Task: estimate the LDA result for SnGeSSe (Pmc21, #26) (+1% uniaxial strain along [001]).
Answer: V/N 22.5 A^3/atom

Q: What does PET-MAD-S 1.6 (machine-learned potential) give for InNaS2 (R-3m, #166) (+3% biaxial strain in the (0001) plane)?
A: The V/N is 21.9 A^3/atom.
Measurements on unstrained InNaS2 (R-3m) find a volume of 20.76 Å³/atom (diffraction).

Task: estimate the PBE result for PbSrTe2 (R-3m, #166).
Answer: V/N 37.0 A^3/atom

Q: What does MACE-MPA-0+D3(BJ) (machine-learned potential) give for Cs2CdS2O6 (R-3m) (at 6 GPa)?
A: The V/N is 16.2 A^3/atom.

Task: estimate the MACE-MPA-0 (machine-learned potential) result for TaNbMo2P4 (Amm2).
Answer: V/N 14.8 A^3/atom

Q: What does PET-OMat-S (machine-learned potential) give for Ti3MoN2 (C2)?
A: The V/N is 12.5 A^3/atom.

Q: What does MACE-MPA-0 (machine-learned potential) give for NiSi2 (I4/mcm) (+0.8% biaxial strain in the (001) plane)?
A: The V/N is 12.8 A^3/atom.
When unstrained NiSi2 (Fm-3m) is measured, the volume is 13.17 Å³/atom (diffraction).

Q: What does PBE give for SnSi3O8 (C2, #5)?
A: The V/N is 16.2 A^3/atom.

Q: What does PBE give for In2GaBN4 (Pm, #6)?
A: The V/N is 12.4 A^3/atom.

Q: What does RPBE give for V3Nb2ZrN6 (P3m1, #156)?
A: The V/N is 10.2 A^3/atom.

Q: What does PBE give for Sn2Pb3Se2Te3 (I4mm, #107) (at 4 GPa)?
A: The V/N is 29.9 A^3/atom.

Task: estimate the MACE-MPA-0 (machine-learned potential) result for Ti4PtNi3Si4 (Pm).
Answer: V/N 13.7 A^3/atom

Task: estimate the rVV10 result for Bi5AsSe3Te3 (P3m1, #156).
Answer: V/N 32.3 A^3/atom

Q: What does PBE give for FeAgGe4 (I4/mcm)?
A: The V/N is 16.8 A^3/atom.

Task: estimate the LAK result for hexagonal indium nitride (-2.25% biaxial strain in the (0001) plane).
Answer: V/N 15.7 A^3/atom
In the lab, unstrained InN (P63mc) shows a volume of 15.39 Å³/atom (diffraction).

Q: What does r²SCAN+rVV10 give for Cd2SeTe (P4/nmm, #129) (started as Pmn21)?
A: The V/N is 25.4 A^3/atom.